formula	space group	case	functional	remark	result	experiment
Tl2OsO2Cl4	I4/mmm	-	r2SCAN+rVV10	-	ρ 6.12 g/cc; decomposition energy ΔEd (compound minus competing phases) 49 meV per atom; cohesive energy per atom 3.73 eV atom⁻¹	-
LiV4O5	C2/m, monoclinic	-	r²SCAN	-	cell volume per atom 9.3 Å³/atom	-
Hf5Sn2Te2Se10	Pm, monoclinic	-	r2SCAN+rVV10	-	net magnetic moment μ 0.00 Bohr magnetons per atom	-
NeV2S4	C2/m, monoclinic	-	r²SCAN	the magnetic order is undecided	site magnetic moment (max.) 1.06 Bohr magnetons; volume magnetization μ0M 0.14 T; energy by which FM order is favored over the best competing order 0.0 meV per magnetic atom	-
Lu2Co3Rh3B4	P2/m, monoclinic	-	r²SCAN	-	ρ 10.43 g/cc; decomposition energy ΔEd (compound minus competing phases) 34 meV per atom; cohesive energy per atom 5.92 eV atom⁻¹; N(EF) 0.28 per eV per atom	-
CaBe2(BO3)2	C2/c, monoclinic	-	r²SCAN	-	cell volume per atom 9.5 Å³/atom	-
Fe3VO6	C2/m	-	r2SCAN+U	-	site magnetic moment (max.) 3.96 Bohr magnetons; volume magnetization μ0M 0.21 T; energy by which FM order is favored over the best competing order -142.2 meV per magnetic atom	-
MnP	P213	-	GGA-PBE	-	ρ 6.29 g/cc; decomposition energy ΔEd (compound minus competing phases) 103 meV per atom; cohesive energy per atom 4.21 eV atom⁻¹	MnP (Pnma): density 5.706 g/cm³ (X-ray)
Rb2CuTaSe4	F222	-	r2SCAN+rVV10	-	formation energy per atom -1.11 eV atom⁻¹	-
Rb2U3O10	I4/mmm, tetragonal	-	r2SCAN+U	-	theoretical band-gap energy 1.24 eV	-
Ni3Pd3BAs2	P-62m, hexagonal	-	r²SCAN	-	net magnetic moment μ 0.00 Bohr magnetons per atom	-
Os2Be	I4/mmm, tetragonal	-	GGA-PBE	-	ρ 17.80 g/cc; decomposition energy ΔEd (compound minus competing phases) 14 meV per atom; cohesive energy per atom 6.96 eV atom⁻¹; N(EF) 0.61 per eV per atom	-
VF4	Cmme	-	r2SCAN+U+rVV10 fit to orders	-	spin-wave bandwidth (total-energy mapping method) 46 meV; Curie–Weiss temperature ΘCW from exchange parameters fitted to magnetic orderings -93 K; spin-wave velocity (total-energy mapping) 19.2 km/s	-
K4CuF6	P-1, triclinic	-	r²SCAN	-	theoretical smallest direct gap 2.42 eV	-
Na2MgGeS4	I-4, tetragonal	-	HSE06	-	theoretical band-gap energy 3.99 eV	-
LiMnScSe3	P6_322, hexagonal	-	r2SCAN+rVV10	-	cell volume per atom 20.0 Å³/atom	-
Na3GdO3	Pmmm, orthorhombic	-	r²SCAN	-	ρ 4.23 g/cc; decomposition energy ΔEd (compound minus competing phases) 49 meV per atom; cohesive energy per atom 4.47 eV atom⁻¹	-
Y2V2O3S2	I4/mmm, tetragonal	double counting: following, kelvin: 600	PBEsol+DMFT at 600 K, paramagnetic	-	DMFT gap in the paramagnetic phase 0.9 eV; largest long-lived local moment along one axis in paramagnetic DMFT 2.7 Bohr magnetons; largest DMFT instantaneous local moment m_inst along the spin quantisation axis 2.88 Bohr magnetons	-
Nb2VCo	P-6m2	-	r²SCAN	-	theoretical band-gap energy 0.00 eV	-
LiSrBi	P63/mmc	-	HSE06	-	theoretical smallest direct gap 1.20 eV; ρ 5.71 g/cc; decomposition energy ΔEd (compound minus competing phases) 12 meV per atom	-
HoAuSb	F-43m, cubic	-	r²SCAN	4f moments left out	net magnetic moment μ 0.00 Bohr magnetons per atom	-
Rb3LaBr6	R-3c, rhombohedral	-	GGA-PBE	-	formation energy per atom -1.90 eV atom⁻¹	-
PaTaO5	C2/c, monoclinic	-	r2SCAN+rVV10	-	cell volume per atom 14.1 Å³/atom	-
cesium tribromide	I4/mcm, tetragonal	-	r2SCAN+rVV10	-	ρ 3.97 g/cc; decomposition energy ΔEd (compound minus competing phases) 25 meV per atom; cohesive energy per atom 2.38 eV atom⁻¹	-
N2S3O	Cc, monoclinic	-	r2SCAN+D4	-	theoretical smallest direct gap 2.19 eV	-
V2O3F	Amm2, orthorhombic	-	r2SCAN+U fit to orders, Monte Carlo	-	Curie point from a fit to magnetic orderings 212 K	-
Fe2O3	C2/m	-	PBE+U	-	formation energy per atom -1.63 eV atom⁻¹	Fe2O3 (R-3c): formation enthalpy -824.2 kJ/mol
Cs2Tl5Br7	R-3m, rhombohedral	-	HSE06	-	theoretical smallest direct gap 3.64 eV	-
nickel tungstate	I4_1md, tetragonal	-	r2SCAN+U	-	theoretical smallest direct gap 2.80 eV	NiWO4 (P2/c): smallest direct gap 3.0 eV (nanostructure, UV-Vis-NIR absorbance)
YCo3Ni2	P6/mmm, hexagonal	j: 1.1, double counting: fixed, kelvin: 600	PBEsol+DMFT at 600 K with J = 1.1 eV and a fixed double counting, paramagnetic	-	DMFT gap in the paramagnetic phase 0.0 eV; DMFT mass enhancement 1/Z 2.4; γ per formula unit (DMFT) 98.0 mJ/(mol K²); largest long-lived local moment along one axis in paramagnetic DMFT 0.9 Bohr magnetons; largest DMFT instantaneous local moment m_inst along the spin quantisation axis 1.68 Bohr magnetons	-
NiFeScO4	Imma, orthorhombic	-	GGA-PBE	-	formation energy per atom -1.91 eV atom⁻¹	-
LaCuS2	P2_1/c, monoclinic	-	r2SCANh	-	net magnetic moment μ 0.00 Bohr magnetons per atom	-